compound & space group & method & remark & result & measured \\
\hline
Ca$_2$NbO$_4$ & I4/mmm & DFT-r2SCAN & without LO-TO splitting & highest zone-center phonon 684 cm⁻¹ & - \\
Ga$_4$AsPSb$_2$ & I$\bar{4}$ & SCAN+rVV10 & - & hole mass (harmonic mean over directions) 0.101 m_e; energy of mixing from Ga2AsSb and Ga2PSb in the I-42d structure 1.203 meV/atom & - \\
HfMnAu$_4$ & P4/mmm & DFT-r2SCAN & - & lattice constant a 3.489 Å; lattice constant c 8.719 Å; density 15.98 g/cm³; mean distance to the nearest neighbour 2.839 Å; shortest distance from Hf to its first shell of neighbours 2.871 Å; longest distance from Hf to its first shell of neighbours 2.963 Å & - \\
KNaSe & F$\bar{4}$3m & DFT-PBEsol & - & volume 31.7 Å³ per atom & KNaSe (Pnma): volume = 28.00 Å³/atom (diffraction) \\